DFT results

| Formula | Space group | Case | Functional | Remark | Calculated E$_g$ [eV] | expt. |
|---|---|---|---|---|---|---|
| rhombohedral GeAs$_2$Te$_4$ | R$\bar{3}$m, no. 166 | spin-paired calculation | r²SCAN+rVV10 | - | 0.25 | - |
| AgAuO2 | P21/c | - | HSE06 | - | 1.82 | - |
| CrO2 | Pnma | - | HSE06 | - | 0.75 | - |
| triclinic InPO$_4$·H$_2$O | P$\bar{1}$, no. 2 | - | HSE06 | - | 5.56 | - |
| Cu2ZnSiTe4 | I-4 | - | HSE06 | - | 1.27 | Cu2ZnSiTe4 (stannite, I-42m): band gap = 1.47 eV (300 K, direct) |
| In2SnS | I-42d | - | HSE06 | - | 0.18 | - |
| orthorhombic VNiSi | Pnma, no. 62 | - | r²SCAN | - | 0.00 | - |
| antiperovskite Sr$_3$SbN | Pm$\bar{3}$m, no. 221 | - | r²SCAN | - | 0.57 | band gap = 1.15 eV (powder, diffuse reflectance) |
| hexagonal Mg$_3$Pd | P6$_3$/mmc, no. 194 | - | r²SCAN | - | 0.00 | - |
| monoclinic Na3YCl6 | P21/c | - | r²SCAN+rVV10 | - | 5.76 | - |
| defect chalcopyrite mercury selenogallate | - | - | G0W0 with spin-orbit coupling | - | 1.96 | band gap = 1.95 eV (defect chalcopyrite, 298 K) |
| tetragonal Ag$_2$GaBS$_4$ | I$\bar{4}$, no. 82 | - | HSE06 | - | 2.82 | - |
| hexagonal dilithium peroxide | P6$_3$/mmc, no. 194 | - | HSE06 | - | 4.69 | optical gap = 3.0 eV (powder, 295 K, UV/Vis diffuse reflectance) |
| NiO6TeTi | #102 | - | r²SCAN+U | - | 2.53 | - |
| rhombohedral LiFeGeO$_4$ | R3, no. 146 | - | r²SCAN+U | - | 3.40 | - |
| Na2Mg3F8 | C2/m | - | r²SCAN | - | 7.62 | - |
| K2SrF4 | Pbam | - | HSE06 | - | 8.09 | - |
| monoclinic samarium orthoniobate | - | - | r²SCAN | 4f levels left out | 4.19 | band gap = 4.95 eV (monoclinic fergusonite, powder, UV-vis diffuse reflectance) |
| PtVO4 | Cmmm | - | r²SCAN | - | 0.00 | - |
| orthorhombic RbKSiO$_3$ | Ama2, no. 40 | - | HSE06 | - | 5.41 | - |
| tetragonal CuCd$_2$GaTe$_4$ | I$\bar{4}$2m, no. 121 | - | DD-r²SCANH with spin-orbit coupling | - | 1.14 | - |
| LiCrVO4 | Imma | - | r²SCAN+U | - | 1.03 | - |
| orthorhombic ErMnO$_3$ (erbium manganite) | Pnma, no. 62 | - | HSE06 | 4f levels left out | 2.72 | ErMnO3 (hexagonal, P63cm): band gap = 1.6 eV (approximate value, p-type) |
| monoclinic Y$_2$(SeO$_3$)$_2$(SeO$_4$) | C2/c, no. 15 | - | GW (G₀W₀@r²SCAN) | - | 6.26 | - |